PET-MAD-S 1.6+D3(BJ) (machine-learned potential) run on AlVC2 (R3m), (11-20) surface, 6.5 Å film finished: surface energy γ = 2.3 J m-2
LDA run on NbO2 (niobium dioxide) (P63/mmc) finished: V/N = 12 Å³ per atom; vs expt.: NbO2 (I41/a): volume = 11.69 Å³/atom (diffraction)
HSE06 run on ZrHfSr2O6(100) slab (I4/m), film 11.5 angstroms in thickness finished: IP = 7.0 eV
r2SCAN run on InAgAu3(11-20) slab (P3m1), film 4.6 angstroms in thickness finished: work function Φ = 4.7 eV